DFT results

Within r2SCAN, rhombohedral W₂NiAl₃ intermetallic in R3̄m, No. 166 is found to have a lattice constant a of 4.990 Å, a lattice constant c of 11.36 Å, a density of 10.32 g/cm³, a mean distance to the nearest neighbour of 2.503 Å, a shortest distance from Ni to its first shell of neighbours of 2.378 Å and a longest distance from Ni to its first shell of neighbours of 2.378 Å.
CdSnAsSb in R3m (+3% uniaxial strain along [0001]) was studied in r2SCAN, where its lattice constant a equals 4.455 Å, its lattice constant c equals 22.56 Å, its density equals 5.496 g/cm³, its mean distance to the nearest neighbour equals 2.673 Å, its shortest distance from As to its first shell of neighbours equals 2.592 Å and its longest distance from As to its first shell of neighbours equals 2.625 Å.
tetragonal Fr₂AsCl₅ in I4mm, No. 107 ((001) in-plane biaxial strain of +0.75%) was studied in r2SCAN, where its lattice constant a equals 7.918 Å, its lattice constant c equals 9.497 Å, its density equals 3.895 g/cm³, its mean distance to the nearest neighbour equals 2.727 Å, its shortest distance from Cl to its first shell of neighbours equals 2.210 Å and its longest distance from Cl to its first shell of neighbours equals 2.507 Å.
Within r2SCAN, KRbLaYTe4 in P2/m is found to have a lattice constant a of 8.009 Å, a lattice constant b of 4.623 Å, a lattice constant c of 8.781 Å, a density of 4.626 g/cm³, a mean distance to the nearest neighbour of 3.269 Å and a β of the conventional cell of 107.7 °.
Within r2SCAN, tetragonal BaMg intermetallic in P4/mmm, No. 123 is found to have a lattice constant a of 4.389 Å, a lattice constant c of 4.353 Å, a density of 3.200 g/cm³ and a mean distance to the nearest neighbour of 3.791 Å.
Within r2SCAN, rhombohedral ordered HgS₀.₂Se₀.₈ in R3m, No. 160 is found to have a lattice constant a of 4.336 Å, a lattice constant c of 53.13 Å, a density of 7.781 g/cm³ and a mean distance to the nearest neighbour of 2.643 Å.
Within r2SCAN, SnSiGe2 in P3m1 (at 4.5 GPa) is found to have a lattice constant a of 4.022 Å, a lattice constant c of 6.700 Å, a density of 5.165 g/cm³, a mean distance to the nearest neighbour of 2.450 Å, a shortest distance from Ge to its first shell of neighbours of 2.419 Å and a longest distance from Ge to its first shell of neighbours of 2.530 Å.
Within rVV10, triclinic AsF₄ in P1, No. 1 (under 1.5 GPa pressure) is found to have a lattice constant a of 4.675 Å, a lattice constant b of 4.660 Å, a lattice constant c of 6.634 Å, a density of 3.826 g/cm³, a mean distance to the nearest neighbour of 1.773 Å and a shortest distance from As to its first shell of neighbours of 1.740 Å.
CaZnP in C2/m (+2% uniaxial strain along [010]) was studied in HSE06, where its lattice constant a equals 9.822 Å, its lattice constant b equals 4.155 Å, its lattice constant c equals 6.463 Å, its density equals 3.497 g/cm³, its mean distance to the nearest neighbour equals 2.632 Å and its shortest distance from Ca to its first shell of neighbours equals 2.876 Å.
Within r2SCAN, trigonal ordered Mg₀.₅Zn₀.₅S in P3m1, No. 156 (under 4 GPa pressure) is found to have a lattice constant a of 3.837 Å, a lattice constant c of 6.272 Å, a density of 3.193 g/cm³, a mean distance to the nearest neighbour of 2.325 Å, a shortest distance from Zn to its first shell of neighbours of 2.300 Å and a longest distance from Zn to its first shell of neighbours of 2.333 Å.
In experiments on ZrSi2 (Cmcm), a = 3.697, b = 14.74, c = 3.666 Å (powder, Debye-Scherrer X-ray diffraction, on the paper's own axes). In experiments on unstrained ZrSi2 (orthorhombic, Cmcm), the density is 4860 kg/m³. Within r2SCAN, C49 zirconium disilicide (uniaxial strain ε = +3% along [100]) is found to have a lattice constant a of 3.799 Å, a lattice constant b of 14.73 Å, a lattice constant c of 3.643 Å, a density of 4.803 g/cm³, a mean distance to the nearest neighbour of 2.590 Å and a shortest distance from Si to its first shell of neighbours of 2.396 Å.
Within r2SCAN, rhombohedral zinc cadmium tin oxide (ZnCdSn₂O₆) in R3, No. 146 is found to have a lattice constant a of 5.400 Å, a lattice constant c of 14.09 Å, a density of 7.159 g/cm³ and a mean distance to the nearest neighbour of 2.057 Å.
Experimentally, Tl2ZnF4 (I4/mmm) has a = 4.105, c = 14.1 Å (K2NiF4 type). tetragonal thallium zinc fluoride (Tl₂ZnF₄) in I4/mmm, No. 139 was studied in r2SCAN, where its lattice constant a equals 4.099 Å, its lattice constant c equals 13.96 Å, its density equals 7.791 g/cm³ and its mean distance to the nearest neighbour equals 2.268 Å.
Within r2SCAN, Ba2MgAu in Amm2 is found to have a lattice constant a of 4.844 Å, a lattice constant b of 5.006 Å, a lattice constant c of 12.71 Å, a density of 5.345 g/cm³ and a mean distance to the nearest neighbour of 3.163 Å.
Within r2SCAN, hexagonal Ti₂AgZnGa₂ intermetallic in P6̄m2, No. 187 (under 12 GPa pressure) is found to have a lattice constant a of 4.221 Å, a lattice constant c of 5.643 Å, a density of 7.790 g/cm³, a mean distance to the nearest neighbour of 2.549 Å and a mean distance from the Zn site to its 11 nearest neighbours of 2.707 Å.
As measured, KMgP (P4/nmm) has a = 4.446, c = 7.544 Å. Within r2SCAN, KMgP in P4/nmm is found to have a lattice constant a of 4.442 Å, a lattice constant c of 7.563 Å, a density of 2.101 g/cm³ and a mean distance to the nearest neighbour of 2.885 Å.
Experiment gives HgCu2SiTe4 (I-42m) a = 6.092, c = 11.831 Å (tetragonal) and a density of 6.551 g/cm³ (stannite, 300 K, X-ray). stannite HgCu₂SiTe₄ in I4̄2m, No. 121 was studied in r2SCAN, where its lattice constant a equals 6.153 Å, its lattice constant c equals 11.84 Å, its density equals 6.417 g/cm³, its mean distance to the nearest neighbour equals 2.596 Å and its mean distance from Cu to its 4 nearest neighbours equals 2.571 Å.
tetragonal titanium iron cobalt silicide (TiFeCoSi) in I4̄m2, No. 119 was studied in r2SCAN, where its lattice constant a equals 4.018 Å, its lattice constant c equals 5.676 Å, its density equals 6.913 g/cm³, its mean distance to the nearest neighbour equals 2.459 Å and its mean distance from Ti to its 8 nearest neighbours equals 2.460 Å.
monoclinic ordered Sn₀.₇₅Ge₀.₂₅Se₂ in P2/m, No. 10 was studied in rVV10, where its lattice constant a equals 6.736 Å, its lattice constant b equals 3.892 Å, its lattice constant c equals 11.93 Å, its density equals 5.628 g/cm³, its mean distance to the nearest neighbour equals 2.733 Å and its β of the conventional cell equals 90.13 °.
Within r2SCAN, Zr2Se in Cmcm is found to have a lattice constant a of 3.508 Å, a lattice constant b of 6.084 Å, a lattice constant c of 12.33 Å, a density of 6.595 g/cm³, a mean distance to the nearest neighbour of 2.774 Å and a mean distance from Se to its 6 nearest neighbours of 2.774 Å.
InAu2Sb in R-3m (+2.4% uniaxial strain along [1-100]) was studied in r2SCAN, where its lattice constant a equals 4.187 Å, its lattice constant c equals 19.09 Å, its density equals 11.46 g/cm³, its mean distance to the nearest neighbour equals 2.840 Å, its shortest distance from Sb to its first shell of neighbours equals 2.850 Å and its longest distance from Sb to its first shell of neighbours equals 2.854 Å.
Experiment gives CV2 (P-3m1) a = 2.9, c = 4.587 Å (Mo2C type) and a density of 5.75 g/cm³ (Mo2C type, x-ray). trigonal CV₂ in P3̄m1, No. 164 was studied in r2SCAN, where its lattice constant a equals 2.877 Å, its lattice constant c equals 4.501 Å, its density equals 5.861 g/cm³, its mean distance to the nearest neighbour equals 2.017 Å and its mean distance from V to its 3 nearest neighbours equals 2.017 Å.
Within r2SCAN, Mg2HfO4 in Fd-3m (at 16 GPa) is found to have a lattice constant a of 8.349 Å, a density of 6.645 g/cm³, a mean distance to the nearest neighbour of 1.952 Å, a shortest distance from O to its first shell of neighbours of 1.924 Å, a longest distance from O to its first shell of neighbours of 2.022 Å and a change in volume of -7.939 %.
Within HSE06, monoclinic PZT 50/50 in Cm, No. 8 ((010) in-plane biaxial strain of -4.5%) is found to have a lattice constant a of 5.704 Å, a lattice constant b of 5.978 Å, a lattice constant c of 7.597 Å, a density of 8.326 g/cm³, a mean distance to the nearest neighbour of 1.982 Å and a shortest distance from Ti to its first shell of neighbours of 1.822 Å.
Within r2SCAN, La2AgAuIn2Ga4 in C2 (+1.6% biaxial strain in the (001) plane) is found to have a lattice constant a of 6.335 Å, a lattice constant b of 11.53 Å, a lattice constant c of 6.191 Å, a density of 8.018 g/cm³, a mean distance to the nearest neighbour of 2.742 Å and a shortest distance from Au to its first shell of neighbours of 2.514 Å.
In2Al3As5 in I-4m2 (at 1 GPa) was studied in HSE06, where its lattice constant a equals 4.112 Å, its lattice constant c equals 29.14 Å, its density equals 4.618 g/cm³, its mean distance to the nearest neighbour equals 2.492 Å, its shortest distance from As to its first shell of neighbours equals 2.462 Å and its longest distance from As to its first shell of neighbours equals 2.606 Å.
Within r2SCAN, tetragonal HfNbAg intermetallic in P4/nmm, No. 129 is found to have a lattice constant a of 3.410 Å, a lattice constant c of 9.729 Å, a density of 11.13 g/cm³ and a mean distance to the nearest neighbour of 2.867 Å.
monoclinic GaTlMg₂Li₂O₆ in C2, No. 5 ((001) in-plane biaxial strain of -0.75%) was studied in r2SCAN, where its lattice constant a equals 5.205 Å, its lattice constant b equals 9.059 Å, its lattice constant c equals 5.230 Å, its density equals 6.121 g/cm³, its mean distance to the nearest neighbour equals 2.047 Å and its shortest distance from Li to its first shell of neighbours equals 2.074 Å.
Experiment gives CuGaO2 (R-3m) at ambient pressure a density of 6.034 g/cm³ (X-ray). Experiment gives CuGaO2 (delafossite, R-3m) at ambient pressure a = 2.98 Å. Within r2SCAN, delafossite CuGaO2 in R-3m (at 5 GPa) is found to have a lattice constant a of 2.930 Å, a lattice constant c of 17.08 Å, a density of 6.483 g/cm³, a mean distance to the nearest neighbour of 1.870 Å, a shortest distance from O to its first shell of neighbours of 1.837 Å and a longest distance from O to its first shell of neighbours of 1.970 Å.
tetragonal ordered CdS₀.₅Se₀.₅ in P4̄m2, No. 115 was studied in r2SCAN, where its lattice constant a equals 4.251 Å, its lattice constant c equals 6.006 Å, its density equals 5.138 g/cm³, its mean distance to the nearest neighbour equals 2.582 Å, its shortest distance from Cd to its first shell of neighbours equals 2.562 Å and its longest distance from Cd to its first shell of neighbours equals 2.644 Å.
tetragonal CuSrAsF in P4/nmm, No. 129 was studied in r2SCAN, where its lattice constant a equals 4.101 Å, its lattice constant c equals 8.625 Å, its density equals 5.612 g/cm³, its mean distance to the nearest neighbour equals 2.456 Å, its shortest distance from As to its first shell of neighbours equals 2.429 Å and its longest distance from As to its first shell of neighbours equals 2.429 Å.
Within r2SCAN, rhombohedral Ga₄HgAs₄Se in R3m, No. 160 is found to have a lattice constant a of 4.045 Å, a lattice constant c of 50.53 Å, a density of 5.971 g/cm³ and a mean distance to the nearest neighbour of 2.459 Å.